Calculated properties

compound, symmetry, case, theory, remark, result, lab value
FeNiCu2, I-4m2, -, EAM (force field), -, volume 11.7 Å3/atom, -
IrSi, No. 14, +1.2% (001) biaxial strain, r2SCAN, -, volume 13.9 Å3/atom, unstrained IrSi (Pnma): volume = 13.99 Å³/atom (diffraction)
C14H24Ge2, No. 12, -, r2SCAN+D3(BJ), doubtful: the cell isn't fully relaxed, calculated bandgap energy 4.88 eV, -
Ge4Ir, No. 152, +2% strain applied along the [11-20] axis, HSE06, -, volume 17.5 Å3/atom, -
Cd5OS4, I-4m2, -, MACE-MPA-0 (machine-learned potential), -, formation energy per atom -0.72 eV per atom, -
Nb2PdTa8, No. 12, "uniaxially strained by +1.6% along [010], zero transverse strain", r2SCAN, -, mean density of states in a window of roughly ±0.4 eV centred on E_F 0.940 states/eV per atom; E_strain 3.756 meV per atom; longitudinal stress in uniaxial tension (+) or compression (−) 4.327 GPa, -
Ca8Sn3GeP8, P1, -, PET-OMat-S (machine-learned potential), -, formation energy per atom -0.84 eV per atom, -
orthorhombic CaO3Zr, No. 62, -, B3PW91, -, calculated bandgap energy 5.96 eV, -
GeMgPb2Te4, No. 65, P = 4 GPa, r2SCAN, -, volume 28.9 Å3/atom, -
PbVO3, P4/mmm, -, PBEsol, -, B_0 205 GPa, -
AgCu2Fe, No. 119, -, MACE-MPA-0 (machine-learned potential), -, elastic stiffness constant C44 65.90 GPa; ν_VRH 0.355; polycrystalline P-wave velocity 4.606 km s⁻¹; polycrystalline shear wave velocity 2.184 km s⁻¹; Debye temperature derived from elastic moduli 305.8 K, -
AlAuSc, No. 190, -0.8% (10-10) biaxial strain, PET-OMat-S (machine-learned potential), -, volume 18.5 Å3/atom, -